Computed values

Compound; Symmetry; Case; Theory; Remark; B0 [GPa]; experimental value
AgLaSrSTe2; Cmcm, No. 63; -; PET-OMAD-S (machine-learned potential); -; 42; -
Cu4Ti3Nb2; P-3m1, No. 164; in the Nb2Ti3Mo4 lattice; r2SCAN meta-GGA; -; 101; -
Ni2CdBr6; P-31m, No. 162; -; rVV10; -; 27; -
CaRb2Se2O8; R-3m, No. 166; in the Rb2PbSe2O8 lattice; GGA-PBEsol; -; 31; -
post-perovskite magnesium metagermanate; Cmcm, No. 63; -; GGA-PBEsol; -; 181; MgGeO3 (ilmenite, R-3): bulk modulus = 187 GPa
CaAuAg3; I4mm; -; GGA-PBEsol; -; 77; -
CoWTaTi; F-43m, No. 216; -; EAM (force field); -; 170; -
NbW2ZrC4; C2/m, No. 12; -; MACE-MPA-0 (machine-learned potential); -; 278; -
NiSr2O3Cl; P4/nmm, No. 129; -; r2SCAN meta-GGA; -; 63; -
ZrMn6GaPb5; P-6m2; -; SevenNet-0 (machine-learned potential); not the ground state; 65; -
MgNi12Si3; P4/mmm, No. 123; -; SevenNet-0 (machine-learned potential); -; 178; -
HfZrSi; I4/mmm, No. 139; in the ZrTiSi lattice; PET-OMat-S (machine-learned potential); -; 175; -